{"compound": "CsY₂TlTe₄", "space_group": "P6̄m2", "method": "PET-MAD-S 1.6 (machine-learned potential)", "E_form [eV atom⁻¹]": -1.5}
{"compound": "MgCd₃SeTe₃", "space_group": "Amm2", "method": "PBEsol+D3", "computed E_g^dir [eV]": 0.605}
{"compound": "Y₃Fe₂Au", "space_group": "P4/mmm", "method": "HSEsol", "magnetization M [μB per atom]": 1.1}
{"compound": "La₂Rh₂PdSn₃", "space_group": "Amm2", "system": "+1% biaxial strain parallel to (001)", "method": "DFT-r2SCAN", "a-axis lattice constant [Å]": 4.581, "lattice constant b [Å]": 4.401, "cell parameter along the c axis [Å]": 18.89, "mass density [g/cc]": 8.251, "average nearest-neighbour interatomic distance [Å]": 2.818, "minimum distance from La to its nearest neighbors [Å]": 3.400}
{"compound": "Ga₂S₂Te", "space_group": "I4₁md", "system": "-1% biaxial strain parallel to (110)", "method": "DFT-r2SCAN", "V/N [A^3/atom]": 26}
{"compound": "C₃₄H₄₄", "space_group": "P1̄", "method": "HISS", "remark": "doubtful", "electron band mass [m_0]": 4.28}
{"compound": "BaP2O4H4", "space_group": "Ccce", "system": "-1% uniaxial strain along [001]", "method": "rev-vdW-DF2", "V/N [A^3/atom]": 13, "observed": "unstrained BaP2O4H4 (Ccce): volume = 13.64 Å³/atom (296 K, diffraction)"}
{"compound": "PbCdSTe", "space_group": "R3m", "system": "+3% biaxial strain parallel to (0001)", "method": "DFT-PBEsol", "V/N [A^3/atom]": 27}